DFT results

Q: What does HSE06 hybrid DFT give for hexagonal MnMgCs₂F₆ (space group P6̄m2, hexagonal)?
A: The HSE06 band gap reduction on ferromagnetic spin alignment is 0.25 eV and the FM-state bandgap (HSE06) is 5.89 eV.

Task: estimate the r²SCAN+U result for monoclinic FeLi₂O₃ (space group C2/c, monoclinic).
Answer: energy gain of the FM state over the most stable alternative spin configuration -11 meV per magnetic atom

Q: What does r2SCAN meta-GGA give for cubic PbPdLu (space group F4̄3m, cubic)?
A: The net magnetization is 0.00 μB per atom.

Q: What does r²SCAN+rVV10 give for monoclinic SnMgNa₂S₄ (space group P2/m, monoclinic)?
A: The net magnetization is 0.00 μB per atom.

Q: What does r2SCAN meta-GGA give for CaEuBeO3 (space group C2/m) (remark: the magnetic order is undecided)?
A: The maximum on-site magnetic moment is 6.78 μB, the μ_0M_s is 1.04 T and the energy gain of the FM state over the most stable alternative spin configuration is 1 meV per magnetic atom.

Task: estimate the DFT (PBE) result for La2ScAlS6 (space group Pmc21) (no spin).
Answer: cell volume per atom 20.9 Å^3/atom

Q: What does a learned potential, harmonic, on a structure that the potential relaxed and DFT didn't give for Ba3InO4Cl (space group P-43m)?
A: The MLIP-predicted lowest ω_opt(Γ) (< 0 if imaginary) is 68 1/cm, the ω_max(Γ) (MLIP, no LO-TO splitting) is 552 1/cm, the minimum phonon frequency over cell-doubling q-points with a machine-learned interatomic potential (negative values denote imaginary frequencies) is -12 1/cm, the MLIP minimum phonon frequency ω_min (negative if imaginary, otherwise 0) is -12 1/cm and the maximum phonon frequency (machine-learning potential) is 553 1/cm.

Q: What does a Pourbaix diagram (r²SCAN+rVV10, with tabulated energies of ions and oxides) give for monoclinic BiSe₂ (space group C2/m, monoclinic)?
A: The max. dissolved or volatilized atom fraction (O and H not counted, pH 7, E = −0.7 to 0.7 V) is 67 %, the PBR based on oxygen-containing solid products at the largest decomposition driving force (pH 7, −0.7 to 0.7 V) is 0.0 and the maximum Pourbaix decomposition energy at pH 7 from −0.7 to 0.7 V is 0.98 eV per atom.